With DFT (r2SCAN), we obtain for Mg3Ir2O9 (R-3c) a volume per atom of 11.9 Å^3/atom.
Calculations on Sc3IrO6 (R-3) with DFT (r2SCAN) yield a volume per atom of 11.7 Å^3/atom.
With r2SCAN+U, we obtain for BaMn23F48 (P1) a volume per atom of 13.2 Å^3/atom.
With DFT (r2SCAN), we obtain for NaV8O14 (Pmc2_1) a volume per atom of 10.2 Å^3/atom.
With DFT (r2SCAN), we obtain for Ho2ScSiSe2 (Immm) a volume per atom of 22.9 Å^3/atom.
Calculations on MnFe4Ga (P3m1) with DFT (r2SCAN) yield a volume per atom of 12.0 Å^3/atom.
Calculations on Bi4As2S3 (P-3m1) with vdW-DF3-opt2 yield a volume per atom of 26.4 Å^3/atom.
Calculations on Sc2Ge (Pnma) with r2SCAN+rVV10 yield a volume per atom of 19.9 Å^3/atom.
Calculations on TiSn7O16 (Pmmm) with r2SCAN+rVV10 yield a volume per atom of 11.8 Å^3/atom.
Calculations on double perovskite Sr2CaWO6 (P2_1/c) with r2SCAN+U yield a volume per atom of 13.9 Å^3/atom. As measured, Sr2CaWO6 (P21/c) has a volume of 13.84 Å³/atom (293 K, diffraction).
Calculations on Cu8Hg4PdGe3Te8S8 (Imm2) with DFT (r2SCAN) yield a volume per atom of 23.9 Å^3/atom.
With DFT (r2SCAN), we obtain for Sr8Ga16S31 (P1) a volume per atom of 23.9 Å^3/atom.